{"compound": "KVTeO4", "space_group": "P63", "method": "PBE+U", "net magnetic moment [μB per atom]": 0.29}
{"compound": "HfVO4", "space_group": "P21/c", "method": "WC", "net magnetic moment [μB per atom]": 0.17}
{"compound": "MoCrGe2S2", "space_group": "P2/m", "system": "ε_biax = +3% in the (001) plane", "method": "GGA-PBEsol", "net magnetic moment [μB per atom]": 0.00}
{"compound": "alpha-TiCl3", "space_group": "R-3", "method": "rev-vdW-DF2", "net magnetic moment [μB per atom]": 0.25}
{"compound": "Mn", "space_group": "Fmmm", "system": "P = 5 GPa", "method": "GGA-PBE", "net magnetic moment [μB per atom]": 0.00}
{"compound": "Y2Mn2AlSb", "space_group": "Amm2", "method": "GGA-PBEsol", "net magnetic moment [μB per atom]": 0.91}
{"compound": "EuPd2Sn2", "space_group": "P4/nmm", "method": "GGA-PBEsol", "net magnetic moment [μB per atom]": 1.38}
{"compound": "ordered CrW0.5Mo0.5N2", "space_group": "Pmm2", "system": "+1.5% (001) biaxial strain, out-of-plane dimension fixed", "method": "r²SCAN", "net magnetic moment [μB per atom]": 0.47}
{"compound": "MnVSi2", "space_group": "P21", "method": "GGA-PBE", "net magnetic moment [μB per atom]": 0.23}
{"compound": "MnFe2Pd3Ni6", "space_group": "Pm", "system": "-0.75% [001] uniaxial strain", "method": "GGA-PBEsol", "net magnetic moment [μB per atom]": 1.18}
{"compound": "CrSb2", "space_group": "Fdd2", "system": "+3% (010) biaxial strain, out-of-plane dimension fixed", "method": "GGA-PBE", "net magnetic moment [μB per atom]": 0.00, "observed": "unstrained CrSb2 (I4/mcm): saturation moment per atom = 0.4 μB (saturation moment)"}
{"compound": "MnVS2Se2", "space_group": "P-6m2", "method": "PBE+D3(BJ)", "remark": "not the ground state", "net magnetic moment [μB per atom]": 0.32}
{"compound": "NdZnSbO", "space_group": "P4/nmm", "method": "DFT-LDA", "net magnetic moment [μB per atom]": 0.78}
{"compound": "PVO4", "space_group": "Cmmm", "system": "+2.4% (001) biaxial strain, out-of-plane dimension fixed", "method": "GGA-PBEsol", "net magnetic moment [μB per atom]": 0.00}
{"compound": "CuFeSe2", "space_group": "P3m1", "system": "ε_biax = -0.75% in the (0001) plane", "method": "DFT-LDA", "net magnetic moment [μB per atom]": 0.90}
{"compound": "Zn2CrGe2", "space_group": "Imm2", "method": "RPBE", "net magnetic moment [μB per atom]": 0.73}
{"compound": "Li2Ni2TiO5", "space_group": "C2", "method": "r²SCAN", "net magnetic moment [μB per atom]": 0.00}
{"compound": "FeCoPtNi", "space_group": "Pmmm", "system": "+1.5% biaxial strain in the (001) plane", "method": "rVV10", "net magnetic moment [μB per atom]": 1.40, "observed": "unstrained FeCoPtNi (alloy, Fm-3m): saturation moment per atom = 1.452 μB (50 K, isothermal magnetization)"}
{"compound": "SrRuO3", "space_group": "Pm-3m", "system": "at 10 GPa", "method": "GGA-PBE", "net magnetic moment [μB per atom]": 0.27, "observed": "SrRuO3 (perovskite) at ambient pressure: saturation moment per atom = 0.32 μB (approximate, ground state)"}
{"compound": "BiVTe4", "space_group": "P-6m2", "method": "DFT-LDA", "net magnetic moment [μB per atom]": 0.10}
{"compound": "V2Pt3SSe9", "space_group": "P3m1", "method": "PBE+D3(BJ)", "net magnetic moment [μB per atom]": 0.17}
{"compound": "Sr3Os2MnO9", "space_group": "Cmcm", "method": "PBE+U", "net magnetic moment [μB per atom]": 0.00}
{"compound": "alpha-MnTe", "space_group": "P63/mmc", "system": "ε_biax = +1.6% in the (0001) plane", "method": "WC", "net magnetic moment [μB per atom]": 0.00}
{"compound": "TiPtTe4", "space_group": "P2/m", "method": "PBE+D3(BJ)", "net magnetic moment [μB per atom]": 0.04}